DFT results

Formula, Symmetry, System, Functional, Remark, net spin moment [Bohr magnetons per atom], lab value
tetragonal Ni₄Pt₄Fe, #139, "ε_[100] = -2.4%, uniaxial", DFT-r2SCAN, -, 0.9, -
orthorhombic SnMoSe₄, #44, keeping the ZrSnSe₄ lattice, rev-vdW-DF2, -, 0.2, -
cubic Rh₂MnS₄, #227, -, DFT-HSE06, -, 0.0, -
Mn4Rh4Ir3RuSi4, P-43m, -, DFT-r2SCAN, -, 1.2, -
cubic Al₄CuZnO₈, #216, pressurized to 2 GPa, mBEEF, -, 0.1, -
orthorhombic Co₄CO, #43, keeping the Co₄CN lattice, DFT-r2SCAN, -, 0.9, -
tetragonal Co₂LaAs₂, #139, -, DFT-HSE06, -, 0.5, "saturation moment per atom = 0.2 μB (single crystal, 2 K, magnetization against field)"
trigonal InAu₂PdCo, #156, -, DFT-HSE06, -, 0.0, -
hexagonal FeScLa₂O₆, #187, -, DFT-PBEsol, -, 0.5, -
tetragonal MnAu₂GeSe₄, #121, -, r2SCAN-L, -, 0.6, -
tetragonal Zn₃Mn₂Zr, #123, -, DFT (LDA), -, 0.0, -
tetragonal In₂Co₂Ir₂ZrHf, #115, "(001) biaxial strain, ε = -2.4%", DFT-HSE06, -, 0.3, -
hexagonal Fe₃CrNb₂, #194, "ε_[0001] = +1.2%, uniaxial", HISS, -, 1.2, -
tetragonal Mn₃BeTe₄, #115, keeping the BeZn₃Te₄ lattice, DFT-r2SCAN, -, 1.9, -
orthorhombic CuMnY₂Si₄, #38, -, MS-B86bl, -, 0.3, -
Sr3FeRuO8, R3m, -, DFT-PBEsol, -, 0.1, -
tetragonal InCo₂FeN, #123, -, rMGGAC, -, 0.8, -
monoclinic Mn₄P₃, #12, pressurized to 12 GPa, r2SCAN+rVV10, -, 1.3, -
cubic PdCu₂Cr, #225, -, DFT-PBEsol, not the ground state, 1.0, -
tetragonal FeNi₃, #139, -, optB86b-vdW, -, 1.1, "FeNi3 (Cu3Au type, Pm-3m): saturation moment per atom = 1.2 μB (0 K, ordered state)"
FePbGe, P42/mcm, -, rSCAN, -, 0.9, -
tetragonal CrSrLi₂O₄, #121, -, DFT-PBEsol, -, 0.2, -
tetragonal HoAs₂O₄Cl, #123, -, DFT-HSE06, -, 0.5, -
tetragonal IrCo₇Ti₈, #139, -, DFT-r2SCAN, -, 0.4, -
CoPt2Pd2, I4/mmm, at 15 GPa, DFT-PBEsol, -, 0.6, -
cubic TlPtMnTi, #216, -, DFT-HSE06, doubtful, 0.8, -
monoclinic PtCo₂Fe₃Mn₂, #12, -, DFT-r2SCAN, -, 2.5, -
monoclinic VZrS₃Se, #6, -, DFT-r2SCAN, -, 0.2, -
hexagonal V₃Se₂Te₄, #187, -, DFT-HSE06, -, 0.3, -
triclinic C₁₄H₂₂CuN₄, #2, pressurized to 0.5 GPa, DFT (LDA), -, 0.0, -
cubic CmO₂, #225, "-1.5% biaxial strain in (111), no Poisson relaxation", EV93, -, 2.0, -
tetragonal NiHfSr₂O₆, #123, "(110) biaxial strain, ε = -1.5%", DFT-PBEsol, -, 0.0, -